Crystal	Space group	System	Method	Remark	Result	measured
Sn<sub>2</sub>Ga<sub>2</sub>S<sub>5</sub>	P-3m1, No. 164	on the lattice of Ge2Ga2S5	DFT-r2SCAN	-	density of states N(E) averaged over approximately E<sub>F</sub> ± 0.2 eV 0.160 states/eV per atom	-
TiCrC2	R-3m	-	DFT (LDA)	-	density of states N(E) averaged over approximately E<sub>F</sub> ± 0.2 eV 0.486 states/eV per atom; ⟨v<sub>F</sub>⟩ 2.864 10⁵ m/s	-
LuAuSn	F-43m	at 2 GPa	DFT-PBE	-	density of states N(E) averaged over approximately E<sub>F</sub> ± 0.2 eV 0.076 states/eV per atom	-
Ag<sub>2</sub>Cd	Immm, No. 71	+1.2% biaxial strain in the (001) plane	DFT-PBE	-	density of states N(E) averaged over approximately E<sub>F</sub> ± 0.2 eV 0.296 states/eV per atom; mean in-plane stress (negative in compression) 1.282 GPa	-
blue gold (AuIn<sub>2</sub>)	-	-0.5% biaxial strain in the (001) plane	DFT-PBE	-	density of states N(E) averaged over approximately E<sub>F</sub> ± 0.2 eV 0.352 states/eV per atom; ⟨v<sub>F</sub>⟩ 11.40 10⁵ m/s; strain energy 0.257 meV per atom; mean in-plane stress (negative in compression) -0.372 GPa	-
SiGe	P63/mmc	-	DFT-PBEsol	-	density of states N(E) averaged over approximately E<sub>F</sub> ± 0.2 eV 0.346 states/eV per atom; ⟨v<sub>F</sub>⟩ 11.72 10⁵ m/s; ΔE relative to I-4m2 46.86 meV per atom	-
CoCu	Cmmm, No. 65	-	DFT-PBE	doubtful: the run may have ended in a false, metastable or unconverged electronic or spin state	density of states N(E) averaged over approximately E<sub>F</sub> ± 0.2 eV 2.176 states/eV per atom; ⟨v<sub>F</sub>⟩ 1.737 10⁵ m/s; largest atomic spin magnetic moment 0.000 Bohr magnetons	-
B2 TiAu	-	-	DFT-PBE	-	density of states N(E) averaged over approximately E<sub>F</sub> ± 0.2 eV 1.171 states/eV per atom; ⟨v<sub>F</sub>⟩ 2.726 10⁵ m/s; DOS spin polarization near E<sub>F</sub> 24.87 %; largest atomic spin magnetic moment 0.725 Bohr magnetons	TiAu (orthorhombic Pmma): ordered moment = 0.15 μB (for Ti, neutron diffraction)